DFT results

formula & space group & system & lab value & theory & remark & result \\
\hline
RbAsF$_{6}$ & R$\bar{3}$, #148 & (11$\bar{2}$0) surface, 11.7 Å film & - & HSE03 & - & valence band maximum below the vacuum level 11.00 eV \\
PtNi$_{3}$Ge$_{2}$Si$_{2}$ & Amm2, #38 & cobalt-for-nickel substitution (Co$_{\mathrm{Ni}}$) (10-fold site), 1 in 12 & - & PET-OMat-S (machine-learned potential) & - & substitution energy E$_{sub}$ 0.02 eV \\
AgReO$_{4}$ & I4$_{1}$/a, #88 & - & - & PBE0+D3(BJ) & - & theoretical largest eigenvalue gap in the neighborhood of the Fermi level 4.368 eV; theoretical HOMO-LUMO energy gap ΔE$_{HL}$ 4.368 eV \\
IrCu & P-6m2 & (11-20) surface, 6.6 Å film & - & LDA & doubtful: it includes the strain energy of another functional's geometry & γ$_{surf}$ 2.88 J/m^2 \\
TiVO4 & I-4m2 & (100) surface, 3.8 Å film & - & PBE & - & total magnetic moment per atom 0.14 μ_B/atom \\
Hf$_{2}$Zr$_{2}$S$_{4}$TeSe$_{3}$ & - & sheet & - & PBE & - & theoretical energy band gap 0.35 eV \\
LiCaMg2 & P4/mmm & - & - & PBE & - & volume per atom 25.8 Å^3/atom \\
Ni$_{3}$Si & Pm$\bar{3}$m, #221 & neutral boron in an interstitial position (B$_{\mathrm{i}}$), 32-atom cell & - & TPSS & - & density of states within about 0.4 eV of the Fermi energy 0.477 states/eV per atom \\
K4ZnP2 & R-3m & (11-20) surface, 14.2 Å film & - & PW91 & doubtful: it includes the strain energy of another functional's geometry & γ$_{surf}$ 0.30 J/m^2 \\
AlInN$_{2}$ & P$\bar{4}$m2, #115 & - & - & PBE+D2 & - & formation energy referenced to the F$\bar{4}$3m phases of InN and AlN 68.68 meV atom⁻¹ \\
Cd2PCl & R3m & neutral Cl vacancy, 28-atom cell, from the pure elements & - & r2SCAN+D4 & - & formation energy E$_{f}$ 2.83 eV \\
InGaAlSb2As & Pm & - & - & rSCAN & doubtful: it includes the strain energy of another functional's geometry & formation enthalpy -0.28 eV per atom \\
MoPt2-type VPt2 & Immm & - & volume = 14.39 Å³/atom (diffraction) & PBE & - & volume per atom 14.7 Å^3/atom \\
Ga3AlP3As & Cm & (010) surface, 3.9 Å film & - & PBE & - & γ$_{surf}$ 0.55 J/m^2 \\
Ga$_{4}$P$_{3}$As & R$\bar{3}$m, #166 & neutral gallium vacancy defect (Vac$_{\mathrm{Ga}}$) (next to 1 Ga and 3 P), 32-atom cell & - & PBE & doubtful: the moment doesn't fit the electron count, so bands are partly filled on this k-mesh & net spin magnetization integrated over the cell 0.692 μ_B; maximum site-projected spin moment 0.076 μ_B \\
In$_{4}$Ga$_{2}$AsP$_{2}$Sb$_{3}$ & P1, #1 & - & - & PBEsol & - & theoretical energy band gap 0.00 eV \\
MoCrAlC & P6$_{3}$mc, #186 & - & - & r2SCAN & - & density of states within about 0.4 eV of the Fermi energy 0.676 states/eV per atom \\
Bi$_{2}$O$_{2}$S & I4/mmm, #139 & - & - & PBEsol & - & unit-cell parameter a 3.823 angstrom; c 11.92 angstrom \\
Fe4Ni & - & (100) film, about 12 Å thick ({211} on the underlying cubic axes), with Ru for the outermost Fe & - & PBEsol & - & total magnetic moment per atom 1.58 μ_B/atom \\
CuPt-ordered Ga$_{2}$PAs & - & neutral phosphorus vacancy defect (Vac$_{\mathrm{P}}$), 28-atom cell & - & LDA & doubtful & net spin magnetization integrated over the cell 0.000 μ_B; maximum site-projected spin moment 0.000 μ_B \\
β-Ga$_{2}$Se$_{3}$ & Cc, #9 & - & Ga2Se3 (phase not stated): formation enthalpy = -406 kJ/mol & r2SCAN+D3(BJ) & doubtful: it includes the strain energy of another functional's geometry & formation enthalpy -0.69 eV per atom \\
B$_{2}$PN & Cm, #8 & - & - & GFN1-xTB (tight binding) & - & volume per atom 8.9 Å^3/atom \\
Co$_{2}$Ni$_{3}$ & Immm, #71 & (001) surface, 18.4 Å film & - & PBEsol & - & vacuum work function 4.49 eV \\
Ti4CN & I-4m2 & (100) surface, 4.2 Å film & - & LDA & - & vacuum work function 3.69 eV \\
ZrSnTe & P4/nmm, #129 & neutral tin vacancy defect (Vac$_{\mathrm{Sn}}$), 24-atom cell & - & PBE & - & average outward relaxation of the first-neighbor shell around the defect -0.073 angstrom; maximum atomic displacement in the host lattice 0.204 angstrom \\
W$_{2}$Mo$_{2}$Se$_{6}$TeS & P3m1, #156 & - & - & GLLB-SC & - & hole effective mass (harmonic mean over directions) 1.219 mₑ \\
NaCd & Pmmn & (010) surface, 5.2 Å film & - & LDA & - & γ$_{surf}$ 0.51 J/m^2 \\
HfPtSi & Pnma, #62 & silver-for-platinum substitution (Ag$_{\mathrm{Pt}}$), 1 in 8 & - & BLYP & doubtful: it includes the strain energy of another functional's geometry & substitution energy E$_{sub}$ 2.33 eV \\
HfSnWGeO$_{8}$ & Imm2, #44 & - & - & TPSS & - & theoretical energy band gap 0.00 eV \\
Pt$_{2}$PdAu & Pmm2, #25 & - & - & PBE & - & unit-cell parameter a 2.787 angstrom; lattice parameter b 4.780 angstrom; c 4.843 angstrom; theoretical density 17.85 g cm⁻³; average nearest-neighbor distance 2.776 angstrom; average distance d$_{avg}$ from Pt to the 12 nearest atoms 2.837 angstrom \\
Pb$_{2}$ZrTiO$_{6}$ & P4mm, #99 & - & - & HSEsol & - & theoretical energy band gap 3.67 eV \\
Al$_{4}$As$_{3}$Sb & Cm, #8 & (010) surface, 10.3 Å film & - & r2SCAN & - & γ$_{surf}$ 0.76 J/m^2 \\